Simulation summary

Task: estimate the PBE+D3(BJ) result for an isolated sheet of FeNbSe₄ (Cm) (1 layer).
Answer: avg. NN distance rNN 2.441 Å, height difference Δz between the highest and lowest atoms 3.402 Å, lattice parameter a 3.378 Å and cell parameter along the b axis 5.564 Å

Task: estimate the PBE+D3 result for a Bi-on-Si substitution (site 2 of 2) in Si₃GeO₈ (Cmmm) (1 in 6) (remark: doubtful: the moment doesn't fit the electron count, so bands are partly filled on this k-mesh).
Answer: calculated max. energy gap near EF 2.541 eV and calculated energy separation between the highest filled and lowest empty states 0.000 eV

Task: estimate the RPBE result for a (001)-oriented surface of ScAlN₂ (I4₁/amd) (8.4 Å film).
Answer: valence band maximum below the vacuum level 3.6 eV

Task: estimate the DFT (PBE) result for a (11-20)-oriented surface of Cd₂PCl (P3m1) (4.3 Å film).
Answer: CBM depth below vacuum 3.6 eV

When WMoS2Se2 (alloy, P63/mmc) is measured, the optical gap is 1.74 eV (nanostructure, UV-Vis absorbance).
Q: What does PBE+D3(BJ) give for WMoS₂Se₂ (P3m1)?
A: The calculated max. energy gap near EF is 0.744 eV and the calculated energy separation between the highest filled and lowest empty states is 0.744 eV.

Q: What does r²SCAN+D3(BJ) give for the (10-10) surface of In5GaN6 (P31m) (15.6 Å film)?
A: The valence band maximum below the vacuum level is 5.3 eV.

Task: estimate the DFT (PBE) result for a (001)-oriented surface of tetragonal BaWO₄ (9.7 Å film).
Answer: avg. NN distance rNN 1.964 Å, slab thickness between the outermost nuclei 8.322 Å and smallest interatomic separation 1.789 Å

Task: estimate the rev-vdW-DF2 result for an isolated sheet of InGaSe₂ (P-3m1) (1 layer).
Answer: formation energy -0.4 eV/atom